formula & space group & system & measured & method & remark & result \\
\hline
AlC4PSi2 & I-42m, tetragonal & - & - & r2SCAN & - & formation energy -0.22 eV/atom \\
As2LiYZn & P3m1, trigonal & - & - & GLLB-SC & - & computed excess of the least direct gap over the band gap in GLLB-SC 0.25 eV \\
ordered In0.25Ga0.75 & Cmcm, orthorhombic & - & - & r2SCAN+rVV10 & - & formation energy 0.07 eV/atom \\
Mo4S7 & Pm, monoclinic & - & - & HSE06 & - & computed least direct gap 0.06 eV \\
Ni2RhIr2 & C2/m & - & - & r2SCAN & - & largest atomic moment 0.63 μB; magnetisation 0.25 T; size of the spin polarisation at Fermi level 4 %; lead of parallel spins over the best other order 10 meV per magnetic atom \\
ordered Ga0.875Al0.125Sb0.5As0.5(001) slab & Pm, monoclinic & - & - & r2SCAN+rVV10 & - & surface energy 0.71 J/m2 \\
LaMg2O6Sb & R3, rhombohedral & temperature: 300, grain: 20 & - & Boltzmann equation in PET-MAD, on a structure that the potential relaxed and DFT didn't & - & share of the lattice thermal conductivity that is tunnelling between modes at 300 K by the Boltzmann equation in a learned potential 6.80 %; share of the heat-carrying phonons' scattering that is by four-phonon collisions at 300 K by the Boltzmann equation in a learned potential 4.1 %; free path beyond which half of the heat is carried at 300 K by the Boltzmann equation in a learned potential 51.0 nm; lattice thermal conductivity along a at 300 K by the Boltzmann equation in a learned potential 4.81 W/(m K); lattice thermal conductivity along b at 300 K by the Boltzmann equation in a learned potential 4.81 W/(m K); lattice thermal conductivity along c at 300 K by the Boltzmann equation in a learned potential 3.92 W/(m K) \\
NaAu3Ga4S8 & Pbam & - & - & r2SCANh, of the electrons alone, at long wavelengths & - & refractive index 2.323; birefringence 0.358 \\
Ga2PoSi(211) slab & I-42d, tetragonal & - & - & r2SCAN+rVV10 & - & surface energy 0.78 J/m2 \\
Al3Be2Mn2Rh5Se16(110) slab & P2/m, monoclinic & - & - & r2SCAN & may be polar & surface energy 0.69 J/m2 \\
Be2S5Zn3(102) slab & P21, monoclinic & - & - & r2SCAN & - & surface energy 0.54 J/m2 \\
BaMg2O7Si2 & C2/c, monoclinic & - & - & r2SCAN & - & density 3.72 g/cm³; energy above competing phases 3 meV/atom; cohesive energy 6.04 eV/atom \\
P3RuSi & P-31c, trigonal & - & - & r2SCAN & - & density 4.94 g/cm³; energy above competing phases 143 meV/atom; cohesive energy 4.61 eV/atom; states at Fermi level 0.03 per eV per atom \\
PSi & P42/m, tetragonal & - & PSi (Cmc21): band gap 1.71 eV & GW (G0W0 from r2SCAN) & - & computed band gap 1.14 eV \\
Al3Hf2Ir(013) slab & P21/m, monoclinic & - & - & r2SCAN & - & surface energy 1.90 J/m2 \\
MoN4V3 & P-6m2, hexagonal & - & - & r2SCAN & - & logarithmic mean energy of the phonons that couple in r2SCAN 45.5 meV; product of λ and the phonons' mean square energy in r2SCAN 354 meV² \\
Lu2Ge2O7 & C2/m & - & - & r2SCANh & - & static dielectric constant 11.5 \\
Zn(OH)2·H2O & P31c, trigonal & - & - & r2SCAN & - & static dielectric constant 4.7 \\
3R-MoSe2 & R3m, rhombohedral & - & MoSe2 (P63/mmc): bulk modulus 45.7 GPa & r2SCAN+rVV10 & - & bulk modulus 50 GPa \\
Ga3PTe3 & Cc, monoclinic & temperature: 900, bands: hse06, carriers: holes, doping: 19 & - & AMSET without the carriers' screening of phonons (r2SCAN's bands fitted to HSE06's, with spin-orbit coupling) & - & mobility of holes at 900 K by AMSET 24 cm²/(V s); mobility of holes at 900 K by AMSET along the second-best axis 10 cm²/(V s); share of polar phonons in the pure crystal's scattering of holes at 900 K 86 %; rate at which polar phonons scatter holes in the pure crystal at 900 K 109.6 per ps; mobility with 10¹⁹ holes per cm³ at 900 K by AMSET 20 cm²/(V s); conductivity with 10¹⁹ holes per cm³ at 900 K by AMSET 32 S/cm \\
CoNaO2 & Pna21, orthorhombic & - & - & r2SCAN+U & - & shear modulus 24 GPa; Young's modulus 61 GPa \\
CaO6Sc4 & Cmcm, orthorhombic & - & - & r2SCAN & - & density 4.11 g/cm³; energy above competing phases 50 meV/atom; cohesive energy 6.67 eV/atom; states at Fermi level 0.32 per eV per atom \\
B2CoFe & Pmmn, orthorhombic & - & - & r2SCAN, at 300 K with vibrations & - & volume at 300 K with vibrations by r2SCAN 7.97 Å³ per atom \\
CaFe3Na4O16P4 & P-1, triclinic & - & - & r2SCAN+U & the magnetic order is undecided & net magnetic moment 0.14 μB/atom \\
Se2O5 & P21/c & - & volume 15.85 Å³/atom (diffraction) & HSE06+D3 & - & volume 15.2 Å³/atom \\
sc As & - & - & As (yellow): formation enthalpy 15 kJ/mol (298 K) & rev-vdW-DF2 & - & formation energy 0.11 eV/atom \\
Hg3BeS4 & I-42m & - & - & an optimally tuned hybrid with spin-orbit coupling & - & computed band gap 1.53 eV \\
H3KMg & Cmcm, orthorhombic & - & H3KMg (Pm-3m): volume 13.04 Å³/atom (diffraction) & r2SCAN & - & volume 18.6 Å³/atom \\
BF7S(0001) slab & P-3, trigonal & - & - & r2SCAN+rVV10 & - & surface energy 0.08 J/m2 \\
AlCuLiMn & F-43m, cubic & - & - & r2SCAN & - & largest atomic moment 3.91 μB; magnetisation 0.88 T; size of the spin polarisation at Fermi level 97 %; lead of parallel spins over the best other order 138 meV per magnetic atom \\
rutile HfO2 & - & - & HfO2 (phase not stated): density 10.2 g/cm³ & PBEsol & - & density 9.33 g/cm³; energy above competing phases 57 meV/atom \\
AgAsCa2Ge2O12Sc2 & I41/acd, tetragonal & - & - & r2SCAN & - & net magnetic moment 0.00 μB/atom \\